Calculated properties

compound & space group & system & functional & remark & result & experimental value \\
\hline
In$_{4}$NP$_{2}$Sb & P3m1 & - & PET-MAD-S 1.6 (machine-learned potential) & without LO-TO splitting & highest Γ-point phonon frequency 525 1/cm & - \\
D03 Fe$_{3}$Ga & Fm-3m & pressurized to 2 GPa & r2SCAN & - & V/N 12.0 Å³ per atom & Fe3Ga (Pm-3m) at ambient pressure: volume 12.45 Å³/atom (diffraction) \\
SrIrGe$_{2}$ & R-3m & - & HSE06 & - & calculated bandgap 0.00 eV & - \\
RuAl & I41/amd & on the lattice of RuPt & HSE06 & - & N(E) within ~0.2 eV of E$_{F}$ 0.813 states/eV per atom; Fermi-surface average of v$_{F}$ 3.518 10⁵ m/s & - \\
YAuAl$_{2}$ & Cmcm & - & HSE06 & - & calculated bandgap 0.00 eV & - \\
Pb3InO & Pm-3m & - & r2SCAN & - & frequency of the lowest Γ-point optical mode (negative values denote imaginary frequencies) -60.03 1/cm & - \\
Al$_{3}$N$_{2}$Sb & P3m1 & fixed Al$_{3}$N$_{2}$As cell & LDA & - & N(E) within ~0.2 eV of E$_{F}$ 0.408 states/eV per atom & - \\
V2MoMn & F-43m & - & HSE06 & - & frequency of the lowest Γ-point optical mode (negative values denote imaginary frequencies) 247.9 1/cm & - \\